First-principles data

Task: estimate the DFT-r2SCAN result for the (01-12) surface of delafossite CuN2Nb.
Answer: surface energy σ 0.66 J/m²

Task: estimate the r2SCANh result for alpha-strontium metasilicate.
Answer: ΔEf -3.29 eV atom⁻¹
In experiments on it, the formation enthalpy is -1601 kJ/mol (298 K).

Task: estimate the HSE06+D3 result for PbBrF (lead fluorobromide) in P4/nmm.
Answer: calculated energy gap 3.54 eV

Task: estimate the r2SCAN+rVV10 result for the (100) surface of Y2Zn5Si in Cmcm.
Answer: surface energy σ 1.68 J/m²

Q: What does HSEsol give for Cu2HgSe2SnTe2 in C2?
A: The magnetization M is 0.00 μB/atom.

Q: What does DFT-r2SCAN give for the (01-13) surface of Zr2C in P-3m1?
A: The surface energy σ is 1.74 J/m².

Task: estimate the DFT-r2SCAN result for GaRh3Sc2 in P-3m1.
Answer: rigidity modulus 76 GPa and modulus of elasticity 197 GPa

Task: estimate the DFT-r2SCAN result for Ca2P2Se6 in P2_1/c.
Answer: calculated density 4.04 g/cc, E_compound − E_competing phases -83 meV/atom and cohesive energy (E_coh) 3.67 eV atom⁻¹

Q: What does revTPSS give for N4Sc2Zr3 in P-3m1?
A: The ΔEf is -1.76 eV atom⁻¹.

Q: What does r2SCAN+U give for Sr16Ni15RhO48 in Cm (remark: the magnetic order is undecided)?
A: The maximum atomic magnetic moment μ_max is 0.57 Bohr magnetons, the saturation magnetisation μ_0M_s is 0.01 T and the energy change from FM to the most stable non-FM ordering is 1 meV per magnetic atom.

Q: What does DFT-r2SCAN give for the (110) surface of AlHf2Nb in Cmcm?
A: The work function is 3.93 eV.

Q: What does DD-r2SCANH with spin-orbit coupling give for BaTi5O11 (barium pentatitanate) in P2_1/c?
A: The calculated energy gap is 4.85 eV.

Task: estimate the r2SCAN+rVV10 result for the (001) surface of PbGe3Se4 in Pm.
Answer: surface energy σ 0.29 J/m²

Q: What does r2SCAN+rVV10 give for F3Mg3N in Pm-3m?
A: The cell volume per atom is 10.5 Å³ per atom.
In the lab, it shows a volume of 10.71 Å³/atom (diffraction).

Task: estimate the r2SCAN0 result for Ba7HgAl16O32 in P1.
Answer: cell volume per atom 14.6 Å³ per atom

Task: estimate the DFT-r2SCAN result for BiPd2Sc5 in I4/mcm.
Answer: ΔEf -0.69 eV atom⁻¹

Task: estimate the DFT-r2SCAN result for the (101) surface of Ir2MgTb2 in C2/c.
Answer: surface energy σ 1.28 J/m²

Q: What does a fit to the RPA's screening (on r2SCAN's bands) give for PtSe in P4_2/mmc?
A: The inverse range of the dielectric screening is 1.31 Å⁻¹.

Task: estimate the r2SCAN+rVV10 result for Ge2MnSe4 in R-3m.
Answer: magnetization M 0.00 μB/atom

Q: What does r2SCAN+rVV10 give for Ag3BiTe4 in I-42m?
A: The ECS flatness is 1 and the sphericity (Wulff construction) is 0.94.

Q: What does DFT-HSE06 give for InP3O9 (indium metaphosphate) in Cc?
A: The cell volume per atom is 13.6 Å³ per atom.
Experiment gives it a volume of 13.12 Å³/atom (diffraction).

Q: What does DFT-r2SCAN give for LaPd3Pt2 in P6/mmm?
A: The calculated density is 12.64 g/cc, the cohesive energy (E_coh) is 5.27 eV atom⁻¹ and the density of states at the Fermi level is 0.79 per eV per atom.

Task: estimate the HSEsol result for Be7Mg8SnTe16 in P1 (treated as non-magnetic).
Answer: calculated energy gap 1.46 eV

Task: estimate the DFT-r2SCAN result for Hf3Fe8Ga in R3m.
Answer: maximum atomic magnetic moment μ_max 2.43 Bohr magnetons, saturation magnetisation μ_0M_s 1.06 T, Fermi-level spin polarization magnitude 13 % and energy change from FM to the most stable non-FM ordering 29 meV per magnetic atom